Calculated properties

crystal; symmetry; system; theory; calculated band gap [eV]; experiment
CuZn; R-3m; (11-20) surface, slab thickness = 7.9 Å; DFT (PBEsol); 0.0; bulk CuZn (Pm-3m): band gap 0 eV (metallic, no gap)
MgCd2Zn2Te5; R3m; (11-20) surface, 6.7 Å film; HSE06 hybrid DFT; 2.5; -
CrO2; -; (001) film, about 7 Å thick; WC; 0.0; -
HfSiO4; Cmmm; (010) surface, slab thickness = 6.6 Å; DFT (PBE); 2.2; bulk HfSiO4 (amorphous): band gap 6.0 eV
Al3P2As; Imm2; -; revPBE+D3(BJ); 1.5; -
sphalerite-type CdTe; -; -; PBE+D3(BJ); 0.7; band gap 1.44 eV (298 K)
Sc2AlInN4; Cm; -; DFT (PBE); 1.3; -
Sn; -; (100)-oriented film, ca. 9 Å thick, outermost tin exchanged for silicon; DFT (PBE); 0.0; -
YSc5N6; Cmmm; (010) surface, 6.8 Å film; r2SCAN meta-GGA; 0.6; -
Ga3P2N; Cmc21; -; AM05; 1.5; -
PtCuAl3; P3m1; -; DFT (PBEsol); 0.0; -
AlSb; -; (110) film, about 9 Å thick; HSE06@PBE; 1.2; -
LiInTe2; P3m1; (11-20) surface, 4.5 Å film; HSE06+D3(BJ); 3.0; bulk LiInTe2 (tetragonal, I-42d): band gap 1.5 eV (direct)
Na3In2CoO6; C2/m; (010) surface, slab thickness = 4.7 Å; GLLB-SC; 2.2; -
CdZn3O4; Amm2; -; GW (G₀W₀@PBE); 1.1; CdZn3O4 (alloy, P63mc): band gap 2.46 eV (film, near-band-edge luminescence)
Zn3SeTe2; P3m1; (11-20) surface, slab thickness = 6.3 Å; RPBE; 1.8; -
Sn3PtSe8; R-3m; -; HSE06@PBE; 0.8; -
antifluorite K2Se; Fm-3m; -; HSE06@PBE; 2.9; -
FeB-type TiSi; Pnma; (100) surface, 9.6 Å film; DFT (PBE); 0.0; bulk TiSi (Pnma): band gap 0 eV (metallic, no gap)
InGaSSe; R3m; sheet, 3 layers; DFT-LDA; 0.7; -
MgCdTe2; R3m; -; PBE0@PBE; 2.6; -
Bi2O2Se; I4/mmm; -; HSE06 hybrid DFT; 1.0; -
tausonite (SrTiO3); -; -; DFT (PBEsol); 1.9; band gap 3.2 eV (cubic perovskite)
alpha-cristobalite-like CO2; P41212; (001) surface, 16.9 Å film; DFT (PBE); 5.6; -
TiSi2-type TiGe2; -; (001) surface, slab thickness = 13.1 Å; optB88-vdW; 0.0; bulk TiGe2 (Fddd): band gap 0 eV (metallic, no gap)
Re2SiGe; P21; (100) surface, slab thickness = 4.8 Å; DFT (PBE); 0.0; -
Mn4Co3NiAl4Si4; P-43m; -; DFT (PBE); 0.0; -
ZrPtS2Se2; Pm; -; PBE0@PBE; 1.5; -
TaP; P-6m2; (11-20) surface, 16.4 Å film; DFT (PBEsol); 0.0; bulk TaP (I41md): band gap 0 eV (metallic, no gap)
L12 MnPt3; -; (111) surface, slab thickness = 4.5 Å; DFT (PBE); 0.0; -
Ba2ZrPbO6; Fm-3m; -; HSE06@PBE; 4.0; -
chalcopyrite CuGaSe2; -; (110) surface, slab thickness = 4.0 Å; MS2; 2.1; bulk CuGaSe2 (I-42d): band gap 1.7 eV (experimental value quoted from Samanta)